DFT results

Calculations on Li2NbVO4 [P63/mmc] with DFT-r2SCAN yield a volume of 9.2 Å³/atom.
With DFT-r2SCAN, we obtain for V3MoIr2B4 [Pmm2] a volume of 10.3 Å³/atom.
Calculations on RaBa2Br6 [I4/mmm] with r2SCAN+rVV10 yield an energy of formation of -2.52 eV/atom.
Calculations on BiCuOTe [P4/nmm] with DFT-HSE06 yield a theoretical band gap of 0.47 eV. As measured, it has a band gap of 0.4 eV (optical measurement).
Calculations on Ba6Co5NbO17 [R3m] with r2SCAN+U yield a density of 6.15 g/cm³.
Calculations on CsNaAgF6 [P4/nmm] with DFT-r2SCAN yield a density of 3.64 g/cm³ and a cohesive energy of 3.03 eV/atom.
With r2SCAN+U, we obtain for AcFeMoO6 [P4/nmm] an energy of formation of -2.46 eV/atom.
With r2SCAN+rVV10, we obtain for Y3Mn4ZnAl [C2/m] a theoretical band gap of 0.00 eV.
Calculations on Ca6Co9Ni4Sb [I4/mcm] with DFT-r2SCAN yield a density of 5.16 g/cm³, an energy above competing phases of 50 meV/atom, a cohesive energy of 3.96 eV/atom and a states at Fermi level of 0.72 per eV per atom.
Calculations on Y5Cu4Si4Br2 [P-3m1] with DFT-PBE yield a net moment of 0.00 μB/atom.
With r2SCAN+U, we obtain for MnVO4 [I-4m2] a largest atomic moment of 3.10 μB, a magnetisation of 0.73 T, a size of the spin polarisation at Fermi level of 100 % and a lead of parallel spins over the best other order of 28.6 meV per magnetic atom.
With DFT-PBE, we obtain for MoIr2Zn [P-6m2] (no spin) a density of 15.45 g/cm³, a cohesive energy of 5.78 eV/atom and a states at Fermi level of 0.53 per eV per atom.
With r2SCANh, we obtain for melilite-type Ba2MgGe2O7 a theoretical band gap of 5.33 eV.
Calculations on UWB4 [Pbam] with DFT-r2SCAN (remark: the magnetic order is undecided) yield a largest atomic moment of 1.58 μB, a magnetisation of 0.35 T and a size of the spin polarisation at Fermi level of 20 %.
Calculations on KF [F-43m] with DFT-PBE yield a density of 1.83 g/cm³, an energy above competing phases of 84 meV/atom and a cohesive energy of 3.64 eV/atom. Measurements on KF (Fm-3m) find a density of 2.505 g/cm³ and a cohesive energy of 3.81 eV per atom (atomization energy of the solid, per formula unit).
Calculations on ScCrFeSi2 [P4/nmm] with DFT-r2SCAN yield a volume of 14.7 Å³/atom.